First-principles data

monoclinic Ag1 Ir2 Mo2 Pt1 W2 (#6), (2,2) superlattice / SG4 / formation enthalpy: -0.09 eV per atom
NiAs-type SnCu / DFT-PBEsol / density of states N(E) averaged over approximately EF ± 0.4 eV: 0.324 states/eV per atom
tetragonal Bi1 O2 Y2 (#139) / mBEEF / reflectance R at λ = 589 nm: 1.689 % / refractive index at 193 nm: 1.434 / optical extinction coefficient at a wavelength of 193 nm: 1.307
Nb5V5Pd2 (Pmmm), 1 + 1 superlattice / WC / reflectance R at λ = 589 nm: 62.99 % / refractive index at 589 nm: 3.071 / optical extinction coefficient at a wavelength of 589 nm: 4.077 / refractive index at 193 nm: 0.824 / optical extinction coefficient at a wavelength of 193 nm: 2.496
ZnAsP (R3m) / DFT-PBEsol / cell volume per atom: 17.1 Å^3/atom
RhAuCd4 (P4/mmm) / r2SCAN-L / cell volume per atom: 22.7 Å^3/atom
Ni4SnBiSb2 (Pmm2), 1 + 1 superlattice / PET-OMat-S (machine-learned potential) / Voigt–Reuss–Hill shear modulus: 31.32 GPa / VRH Young's modulus: 84.75 GPa / VRH Poisson's ratio: 0.353 / isotropic aggregate VP: 3.792 km s⁻¹ / transverse wave speed cT in a polycrystalline solid: 1.808 km s⁻¹ / Debye temperature (elastic): 233.4 K
rhombohedral As1 Cs1 Pb1 (#160) / DFT-PBEsol / CBM effective mass: 0.40 m₀
orthorhombic Al4 As1 Au3 Ba1 Sr1 (#25), (1,1) superlattice / TM / density of states N(E) averaged over approximately EF ± 0.4 eV: 0.475 states/eV per atom
rhombohedral Cs1 S2 Tb1 (#166) / DFT-PBEsol / cell volume per atom: 28.3 Å^3/atom
monoclinic Br1 O2 Sb1 Sr1 (#11) / DFT-HSE06 / CBM effective mass: 0.90 m₀
orthorhombic Ga1 La6 Mg4 Sn1 (#65), (1,1) superlattice / SOGGA / density of states N(E) averaged over approximately EF ± 0.4 eV: 0.871 states/eV per atom
NaPoSeS (I-4m2), 1 + 1 superlattice / DFT-r2SCAN / cell volume per atom: 25.4 Å^3/atom
hexagonal Hf1 Ru1 Si1 (#187) / MS-B86bl / density of states N(E) averaged over approximately EF ± 0.4 eV: 0.646 states/eV per atom
TiCl2Br2 (P2/c) / HSE06+D3 / calculated bandgap energy: 3.12 eV
tetragonal Ge2 O8 Ti1 Zr1 (#119), (1,1) superlattice / MACE-MPA-0 (machine-learned potential) / cell volume per atom: 11.5 Å^3/atom
MnCu5 (Amm2) / DFT-r2SCAN (remark: not the ground state) / density of states N(E) averaged over approximately EF ± 0.4 eV: 0.389 states/eV per atom / spin polarization around the Fermi energy: -22.81 % / largest atomic spin magnetic moment: 3.963 μ_B
trigonal C1 Cr1 Sn1 V1 (#164) / MS-B86bl / total magnetic moment per atom: 0.40 μ_B/atom
rhombohedral Cd1 Hg1 S2 (#160) / DFT-r2SCAN / cell volume per atom: 25.8 Å^3/atom
orthorhombic Pd1 Pt1 V1 (#47), (1,1) superlattice / DFT-HSE06 / Debye temperature (elastic): 368.1 K
rhombohedral Cd1 O6 Ti2 Zn1 (#146), (1,1) superlattice / DFT-PBEsol / hole effective mass mh* harmonically averaged over directions: 1.731 m₀
trigonal Al1 As1 In1 N1 (#156) / PET-MAD-S 1.6 (machine-learned potential) / cell volume per atom: 18.8 Å^3/atom
tetragonal Al2 Fe4 Hf1 Ti1 (#123), (1,1) superlattice / PET-OMat-S (machine-learned potential) / Voigt–Reuss–Hill shear modulus: 92.78 GPa / VRH Young's modulus: 233.4 GPa / VRH Poisson's ratio: 0.258 / isotropic aggregate VP: 5.940 km s⁻¹ / transverse wave speed cT in a polycrystalline solid: 3.392 km s⁻¹ / Debye temperature (elastic): 477.7 K
rocksalt tantalum carbide (#225) / rev-vdW-DF2 / cell volume per atom: 11.0 Å^3/atom [experimental value: volume = 11.04 Å³/atom (diffraction)]